formula & space group & case & lab value & functional & remark & cell volume per atom [Å³/atom] \\
\hline
CdSc$_2$SnO$_6$ & R3 & uniaxially strained by +0.5% along [0001] & - & r2SCAN & - & 12.4 \\
C13H6F3I2N & P212121 & at 4 GPa & C13H6F3I2N (P212121) at ambient pressure: volume 13.91 Å³/atom (120 K, diffraction) & HSE06+D3 & - & 11.4 \\
C6H12Cl2HgN4S3 & P-1 & - & - & HSE06+D3 & - & 12.2 \\
Hf$_4$Ni$_3$Zn & P4/mmm & - & - & PBEsol & - & 15.9 \\
SnGeSi$_4$C$_4$ & Cm & -3.6% equibiaxial strain in (010) & - & r2SCAN & - & 12.4 \\
V$_3$MnIr$_4$ & Cmmm & - & - & r2SCAN & doubtful & 13.8 \\
Na$_2$InAlSe$_4$ & I$\bar{4}$ & - & - & vdW-DF3-opt2 & - & 28.1 \\
Zr$_6$AgZn & Pm$\bar{3}$ & - & - & PBEsol & - & 20.1 \\
ordered Ta$_{0.25}$Nb$_{0.75}$As & P2$_1$/m & under an applied pressure of 3 GPa & - & r2SCAN & - & 17.9 \\
CrTi$_3$C$_2$N$_2$ & P3m1 & - & - & MACE-MPA-0 (machine-learned potential) & - & 9.7 \\
Pb$_2$S$_3$ & P2$_1$/c & - & - & HSE06 & - & 25.8 \\
Pd$_4$Ag$_5$ & Immm & -1.5% equibiaxial strain in (100) & - & EAM (force field) & - & 15.6 \\
GaAl$_3$SbAs$_3$ & P3m1 & - & - & MACE-MPA-0 (machine-learned potential) & - & 24.9 \\
Ti$_4$Pt$_7$Ge$_6$ & Im$\bar{3}$m & under an applied pressure of 2.5 GPa & - & r2SCAN & - & 15.8 \\
MgVBr6 & R-3 & - & - & PBEsol & - & 25.3 \\
keatite (SiO$_2$) & P4$_3$2$_1$2 & uniaxially strained by -3% along [110] & unstrained SiO2 (P43212): volume 13.22 Å³/atom (293 K, diffraction) & non-SCC DFTB (tight binding) & - & 13.6 \\
ordered Mn$_8$Sn$_{0.5}$Ge$_{0.5}$ & C2/m & uniaxially strained by +2.4% along [010] & - & PET-OMat-S (machine-learned potential) & - & 11.6 \\
Sn$_6$Cd$_2$TeSe$_7$ & I4/mmm & - & - & PET-OMAD-S (machine-learned potential) & - & 25.9 \\
Cd$_2$HgZnSeTe$_3$ & Pmm2 & - & - & LDA & - & 29.8 \\
PtIr3Ge2 & P-6m2 & - & - & PBEsol & - & 14.4 \\
InGa$_4$AsPSb$_3$ & P1 & - & - & PBEsol & doubtful: it relaxed to a cell whose proportions differ from the given one's by over 8% & 26.5 \\
TaW$_3$S$_5$Se$_3$ & Cm & -2% equibiaxial strain in (100) & - & r2SCAN+D3(BJ) & - & 18.6 \\
Fe & Fm$\bar{3}$m & parallel (FM) spin order & Fe (Im-3m): volume 11.78 Å³/atom (diffraction) & PBEsol & - & 9.8 \\
SbAs$_3$Se$_6$ & P2$_1$/m & uniaxially strained by +0.8% along [100] & - & r2SCAN+D3(BJ) & - & 25.6 \\